DFT results

When the rubidium manganese antimonide RbMnSb (P4/nmm, tetragonal) is calculated with DFT-PBE, the largest on-site spin moment is 4.096 μB. As measured, it has an ordered moment of 4.22 μB (for Mn, at 9.9 K, by neutron diffraction).
We ran DFT-r2SCAN on TaNb2N3 (P-6m2) and found that its mean atomic volume is 10.8 A^3/atom.
When NaLiTa2O6 (R3) is calculated with DFT-PBEsol, the lowest zone-center optical phonon frequency (negative if imaginary) is 123.7 1/cm, the average high-frequency dielectric constant is 5.115, the long-wavelength index of refraction (isotropic average) is 2.262 and the birefringence (ne − no) is 0.011.
We ran SevenNet-l3i5 (machine-learned potential) on YSi2NbO8 (I-4) and found that its mean atomic volume is 10.3 A^3/atom.